GW (G0W0@PBEsol) predicts that ordered ZnS0.5Te0.5 (P3m1) has a calculated lowest direct band-gap energy E_dir of 1.111 eV.

HSE06@PBE predicts that Sb2PClI2 (Pmc21) has a calculated lowest direct band-gap energy E_dir of 1.253 eV.

B3LYP predicts that ZrGe3O8 (Cmmm) has a calculated lowest direct band-gap energy E_dir of 4.011 eV.

r2SCAN meta-GGA predicts that Mn2SnS4 (Cmmm) has a calculated lowest direct band-gap energy E_dir of 0.770 eV.

PBE+D3(BJ) gives 1T-tin diselenide (biaxial ε_∥ = -2%, (0001) plane) a calculated lowest direct band-gap energy E_dir of 1.126 eV. As measured, unstrained SnSe2 (CdI2 type, P-3m1) has a smallest direct gap of 1.97 eV (single crystal, 77 K, allowed direct transitions, optical absorption edge).

DFT-LDA predicts that BaCaHf2O6 (Fm-3m) has a calculated lowest direct band-gap energy E_dir of 3.526 eV.

HSE06@PBE predicts that Sn2Ge2SeTe3 (Cm) (-0.8% uniaxial strain along [001]) has a calculated lowest direct band-gap energy E_dir of 0.706 eV.

LAK gives Bi2BAlO6 (P4/mmm) a calculated lowest direct band-gap energy E_dir of 1.522 eV.

PBE0@PBE predicts that GeO2 (C2/c) (+1.6% biaxial strain in the (001) plane, other dimensions held) has a calculated lowest direct band-gap energy E_dir of 5.933 eV. In experiments on unstrained GeO2 (rutile, P42/mnm), the band gap is 4.68 eV.

HSE06@PBE predicts that tetragonal SrHfO3 (I4/mcm) has a calculated lowest direct band-gap energy E_dir of 6.021 eV. In the lab, SrHfO3 (Pnma) shows a band gap of 6.1 eV (film, spectroscopic ellipsometry).

HSE06 hybrid DFT gives rocksalt sodium hydride (biaxial ε_∥ = +1%, (001) plane) a calculated lowest direct band-gap energy E_dir of 5.726 eV.

revTPSS gives CsLaMoO5 (P4/nmm) (at 9 GPa) a calculated lowest direct band-gap energy E_dir of 3.329 eV.

DFT (PBE) gives SiGe3S8 (C2) a calculated lowest direct band-gap energy E_dir of 2.011 eV.

HSE06@PBE predicts that GeSi2N4 (P21/m) (biaxial ε_∥ = -0.8%, (001) plane) has a calculated lowest direct band-gap energy E_dir of 5.065 eV.

HSE06 hybrid DFT predicts that Ge3SiO8 (R-3) has a calculated lowest direct band-gap energy E_dir of 3.406 eV.

DFT (PBE) gives Mg2C2O3Te3 (C2) a calculated lowest direct band-gap energy E_dir of 1.238 eV.

B3LYP gives ordered Hf0.75Ti0.25O2 (I-42m) a calculated lowest direct band-gap energy E_dir of 5.364 eV.

GW (G0W0@PBE) predicts that m-zirconia has a calculated lowest direct band-gap energy E_dir of 5.166 eV. In the lab, ZrO2 (P21/c) shows a smallest direct gap of 5.3 eV (monoclinic, electron energy loss spectroscopy).

r2SCAN meta-GGA gives BaSr2TiMoO8 (R3m) a calculated lowest direct band-gap energy E_dir of 3.141 eV.

HSE03 predicts that PbZrO2Se (P4/mmm) (at 7.5 GPa) has a calculated lowest direct band-gap energy E_dir of 1.277 eV.

DFT (PBEsol) predicts that TaNbO5 (Pmc21) has a calculated lowest direct band-gap energy E_dir of 1.847 eV.

HSE06@PBE predicts that rocksalt sodium iodide (at 1 GPa) has a calculated lowest direct band-gap energy E_dir of 4.734 eV. Measurements on NaI (Fm-3m) at ambient pressure find a band gap of 5.8 eV.

DFT (PBEsol) gives TaSbO5 (I4mm) (at 7.5 GPa) a calculated lowest direct band-gap energy E_dir of 2.065 eV.

HSE03 gives tin dioxide (P42/nmc) a calculated lowest direct band-gap energy E_dir of 2.496 eV. Measurements on SnO2 (rutile, P42/mnm) find a band gap of 3.6 eV (single crystal).